Q: What does LAK on r2SCAN geometries give for an O atom (bonded to 1 In and 3 Zn; to 1 Ga and 2 Zn without the defect; 2.38 Å from the defect) at interstitial H (charge -1; as a hydroxyl; nearest metals Zn at 2.4 Å, Zn at 2.5 Å, In at 2.7 Å, Zn at 2.8 Å and Zn at 3.3 Å) in amorphous In-Ga-Zn oxide (In:Ga:Zn = 1:1:2) (remark: such values missed their lab check; a learned potential made the glass; metals trap two of the electrons, and in HSE06 such forms are almost never as stable as charge +1; includes a lasting rearrangement of the glass)?
A: The ¹⁷O quadrupolar coupling constant C_Q is 1.64 MHz.

Task: estimate the r2SCAN+rVV10//rev-vdW-DF2 result for adsorbed SiF3CH3 on the Mo–Si-terminated t-MoSi2(110) surface (t = tetragonal) (remark: the same calculation in rev-vdW-DF2 missed its lab check).
Answer: adsorption energy E_ads (negative = bound) -0.50 eV and reaction energy of formation from gaseous CH4, SiH4, HF and H2 -4.62 eV

Q: What does DD-r2SCAN give for a vacancy–phosphorus defect pair (VC–PSi) in β-silicon carbide (minimum-energy configuration at every charge state) (remark: not checked against measurements)?
A: The min eig(Pij), elastic dipole tensor, q = +1, EF − E_VBM = 0 (positive for expansion) is -12.2 eV, the intermediate principal value of the elastic dipole tensor (positive = expansive) for charge state +1, Fermi level at the VBM is -12.2 eV and the highest elastic dipole principal value for the defect with charge +1, Fermi level at the top of the valence band (expansion positive) is 15.4 eV.

Task: estimate the r2SCAN+rVV10 result for the reaction O-AlEt2* → O-Al(CH2CH2)* + C2H6 (hydrogen transfer between ligands; following O-H* + AlEt3 → O-AlEt2* + C2H6; the grafted Al is bonded to one O and one OH of the surface) on α-cristobalite SiO2(101) with 4.9 Q3 silanols (single Si-OH) per nm² (slab model with a 1.63 nm² lateral cell).
Answer: ΔZPE‡ -0.15 eV and change in the reaction energy on including ZPE, with the products fully separated -0.08 eV

Q: What does r2SCAN+rVV10 give for the reaction Ru(EtCp)(dmpd) → Ru(EtCp)* + dmpd* (Ru(EtCp)(dmpd) = (2,4-dimethylpentadienyl)(ethylcyclopentadienyl)ruthenium) on bare molybdenum(110) (1.12 nm² of surface per supercell) (remark: this method missed its lab check on barriers; a higher saddle may lie on the way; crowded by its periodic images; the adsorbed molecule has a nearly broken bond)?
A: The energy barrier with respect to the adsorbed state is 0.89 eV.

Q: What does DD-r2SCAN give for Be on Hf's site in monoclinic HfO2 (P21/c) (net spin 0 μB at charge 0 and 1 μB at charge -1, in a metastable form at charge -1) (remark: it has rearranged away from the named sites; the same atoms are lower as another defect; one charge is never the lowest (negative U); the host also self-traps holes; such values missed their lab check)?
A: The vertical optical ionization energy, hole to the valence band, initial charge state 0 is 6.41 eV.

Task: estimate the PBEsol + non-self-consistent spin-orbit coupling on rescaled r2SCAN geometries result for an unsupported 1.17-nm-thick nanosheet with (001) faces, made of tungsten disilicide (I4/mmm, No. 139) (9-atomic-layer slab, both surfaces Si-terminated, unrelaxed spacing of 1.29 Å to the subsurface W layer, T = 300 K, transport along [110]) (remark: not checked against measurements).
Answer: ballistic conductance normalised to width 5.67 G₀/nm, area-specific ballistic conductance G_bal/A 0.376 ×10¹⁵ S/m², ratio of ballistic conductance per cross-sectional area to that of the bulk 2.85 and electrical conductivity normalized to the bulk value for the same constant relaxation time 1.57

Q: What does HSE06 ΔSCF on r2SCAN geometries give for a vacancy of F in CaF2 (Fm-3m) (charge -1, atom: F with 4 Ca at 2.30 to 2.39 Å, 2.8 Å from the defect) (remark: such values missed their lab check, which had only other elements)?
A: The ΔEB(F 1s) relative to the perfect crystal is -1.06 eV.

Q: What does r2SCAN+rVV10 on rescaled PBEsol geometries give for the [010] step on the (100) surface of rhodium (Fm-3m, No. 225) (non-reconstructed (301) vicinal slab, 1 ML step height, 5.7 Å terrace width) (remark: such dipoles came out smaller than the few measured ones)?
A: The step-edge dipole p_step per unit cell along the step (positive if the work function drops) is 0.248 D.

Task: estimate the optB88-vdW//r2SCAN+rVV10 result for the reaction [C4H9S]* + RuCp2 → C5H5* + [C4H9S]Ru(C5H5) (RuCp2 = bis(cyclopentadienyl)ruthenium) at a full inhibitor layer of butanethiol (bound by BuSH → C4H9S* + ½ H2; 5.6 per nm²), less one molecule per cell, on pristine (100) surface of TiN (1.78 nm² of surface per supercell) (remark: not checked against measurements; from a constrained structure, not a true saddle; the reference layer relaxed to a lower form).
Answer: transition-state energy referenced to the reactants at infinite separation 3.89 eV and energy barrier with respect to the adsorbed state 4.55 eV

Q: What does detailed balance with unit sticking on r2SCAN+rVV10//rev-vdW-DF2 give for EtCpH adsorbed on Si-terminated IrSi(011) (axes b < a < c) (EtCpH: 1-ethylcyclopentadiene) (remark: the same calculation in rev-vdW-DF2 missed its lab check on binding energies)?
A: The log₁₀ of the desorption rate coefficient in s⁻¹ at 200 °C is -5.3, the log₁₀ of the desorption rate coefficient in s⁻¹ at 300 °C is -1.1 and the log₁₀ of the desorption rate coefficient in s⁻¹ at 400 °C is 1.9.

Q: What does ωB97X-D3(BJ) give for gaseous BeCl2⁺ (doublet, cation of: beryllium dichloride)?
A: The ZPE correction is 0.074 eV.

Q: What does r2SCAN ΔSCF give for an In atom (neighbours O at 2.12, 2.13, 2.16, 2.18 and 2.34 Å; H at 1.98 Å; nearest metal In at 3.16 Å; 1.98 Å from the defect) at interstitial H (charge -1; as H on metal; nearest metals In at 2.0 Å, In at 2.0 Å, In at 2.7 Å, In at 3.1 Å and In at 3.2 Å) in amorphous ternary oxide containing indium and zinc in a mole ratio of 5 to 1 (remark: not checked against measurements; a learned potential made the glass; usually not the lowest form at this charge; includes a lasting rearrangement of the glass; without the cell's charged background, about 0.2 eV higher per unit of positive charge)?
A: The EB(In 3d) − ⟨EB(In 3d, defect-free film)⟩ is 0.10 eV.

Q: What does rev-vdW-DF2 give for Si2H6 on clean C54-TiSi2(001) (coverage 0.64 per nm², reacted: split into 2 × SiH3 (on Si and Ti), 1 Si-Si bond opened) (remark: not checked against measurements; the thin slab distorts; the surface is metastable, as it has a lower form; other products may be lower)?
A: The reactive adsorption energy from the gas (negative if exothermic) is -2.09 eV.

Q: What does TASK on r2SCAN+rVV10 geometries give for a short-circuited Ru(0001)/Hf0.5Zr0.5O2(111)/Ru(0001) capacitor with a polar Pca2_1 film (6 cation planes thick, ordered alloy, hcp Ru strained to fit the film, abrupt single-domain model, polarization counted from cubic fluorite, with 1 O added for each outermost cation at its top interface, polarized toward the top interface) (remark: the same calculation in HSE06 missed its lab check)?
A: The Φn (P pointing away from the interface) is 2.25 eV, the n-type SBH (polarization into the interface) is 3.13 eV, the hole Schottky barrier height with polarization pointing away from the interface is 3.08 eV and the EF − EV at the interface that the polarisation points towards is 2.20 eV.

Q: What does r2SCAN give for an isolated [0001] wire in vacuum, 0.48 nm in diameter, of molybdenum phosphide (P-6m2, No. 187) (4 atoms/cell, cell formula Mo2P2) (remark: partly reconstructed from the ideal cut)?
A: The computed Eg is 0.55 eV.
Experimentally, undoped MoP (P-6m2) has a band gap of 0 eV (a metal, no gap).